CuNd2SbO7 [Imma] by r²SCAN+U (remark: 4f moments left out) => maximum local magnetic moment 0.98 Bohr magnetons, μ_0M_s 0.00 T, energy by which FM order is favored over the best competing order -36 meV per magnetic atom
Nb3GaLi2O10 [I-4m2] by DFT (PBEsol) => net magnetization 0.0 μ_B/atom
PrRbS2 [R-3m] by r²SCAN+rVV10 => bulk elastic modulus 44 GPa
BeCo2O4 [Fd-3m], temperature: 300 by Boltzmann equation in PET-MAD, on a structure that the potential relaxed and DFT didn't => average lattice thermal conductivity at 300 K from the Boltzmann transport equation with a machine-learned potential 68.76 W/m-K, maximum directional lattice thermal conductivity κ_lat at T = 300 K (BTE with MLIP force constants) 68.76 W/m-K, κL along the lowest-κ direction at 300 K (MLIP, BTE) 68.76 W/m-K, κL,max/κL,min at 300 K (MLIP, BTE) 1.00, Tr(κL)/3 of the isotope-pure crystal at 300 K from the phonon Boltzmann equation with an ML interatomic potential 68.89 W/m-K, mean ratio of phonon linewidth to phonon frequency at 300 K from the Boltzmann equation with MLIP force constants 0.23 %
copper germanium selenide [Pnma], (100) surface by DFT (r2SCAN) => electron work function 5.4 eV
NbTaBa2O6 [Fm-3m] by G0W0 from r²SCAN => G0W0/r2SCAN relative band narrowing at EF 6 %, r2SCAN+G0W0 occupied QP bandwidth 1.09 eV, quasiparticle residue ZF at the Fermi surface in G₀W₀ starting from r2SCAN 0.63
AlLiAs2 [Pca2_1] by r²SCANh => volume per atom 19 Å³/atom
CdAsP [Pna2_1] by r²SCAN+rVV10 => bulk elastic modulus 58 GPa
SnZnLi2S4 [I-4] by r²SCAN+rVV10 => net magnetization 0.0 μ_B/atom
MnNbB4 [Immm] by DFT (r2SCAN) => volume per atom 9 Å³/atom
Cs2Pt [P63/mmc] by HSE06+D3 => volume per atom 42 Å³/atom
Cd2BaP2 [P-3m1] by DFT (r2SCAN) => interband spacing to the next-higher band at the electron band edge 1.09 eV, minimum VB1–VB2 splitting over states near the VBM 0.00 eV, smallest principal effective mass of holes 0.35 m_e, largest principal effective mass of holes 0.70 m_e, abs(Ev↑ − Ev↓) 0.00 eV, vertical energy spacing from the valence band edge to the next band below 0.00 eV
Li2BeGeS4 [I-4] by DFT (r2SCAN) => net magnetization 0.0 μ_B/atom
Mg6As3P [P42/nmc] by AMSET without the carriers' screening of phonons (r²SCAN's bands fitted to HSE06's, with spin-orbit coupling) => AMSET-calculated electron mobility μe at 900 K 24 cm² V⁻¹ s⁻¹, maximum n-type power factor at 900 K (AMSET) 10.0 μW/(cm K²), thermoelectric power from AMSET for 10¹⁹ electrons/cm³ at 900 K -316 μV/K, zT_max (n-type, 900 K, assumed κ_lat) 0.45, electron mobility μe at 900 K along the second-highest-mobility axis (AMSET) 25 cm² V⁻¹ s⁻¹, 1/τ_POP (electrons, pure crystal, 900 K) 198.9 per ps
Ba3Sb [C2/m], (20-1) surface by r²SCAN+rVV10 => electron work function 2.5 eV
tantalum monocarbide [I4_1md] by DFT (r2SCAN) => formation energy from the elements -0.3 eV atom⁻¹; vs experiment: TaC (cubic, Fm-3m): formation enthalpy -142.7 kJ/mol (298 K)
B1 lithium fluoride by DFT (r2SCAN) => shear modulus μ 58 GPa, tensile modulus 139 GPa; vs experiment: shear modulus 48.8 GPa, Young's modulus 116 GPa (cubic, polycrystal, 293 K)
MoVH4 [P4/mmm], (101) surface by DFT (r2SCAN) => electron work function 4.4 eV
Cd2BaSb2 [P6_3/mmc] by Boltzmann equation in r²SCAN => wave-like tunneling fraction of the lattice thermal conductivity at 300 K from the Boltzmann transport equation with r2SCAN 4.57 %, mean phonon Γ/ω at 300 K (r2SCAN BTE) 2.94 %
Al2Si5As2 [P3m1] by Boltzmann transport at a constant relaxation time (r²SCAN's bands fitted to HSE06's, with spin-orbit coupling) => doping-optimized n-type power factor at 300 K for a 10 fs scattering time 14.0 μW/(cm K²), (S²σ)_max for electron doping along the highest-PF axis (CRTA, τ = 10 fs, T = 300 K) 21.0 μW/(cm K²), (S²σ)_max for hole doping (CRTA, τ = 10 fs, T = 300 K) 3.7 μW/(cm K²), p-type PF_max (best axis, 300 K, τ = 10 fs) 8.3 μW/(cm K²), Seebeck coefficient α (no doping, 300 K) -298 μV/K, inertial (conductivity) effective mass at 300 K with 10²⁰ electrons/cm³ 0.37 m_e
Sb2Te2S [R-3m] by r²SCAN+D4 => crystallographic density Dx 5.84 g/cm^3
MoNbO4 [P2/c] by r²SCAN+U with independent particles and r²SCAN+U's gap, where absorption reaches 1 per μm (remark: by direct transitions alone, 0.30 eV above the indirect gap) => threshold energy hν for an absorption coefficient of 1 per micron 2.21 eV
Ti5Mn6Ge7O30 [P-1] by r²SCAN+U => crystallographic density Dx 4.50 g/cm^3, signed distance to the hull of all other phases (positive above) 29 meV per atom
SrSb2 [P21/m] by vdW-DF-cx => net magnetization 0.0 μ_B/atom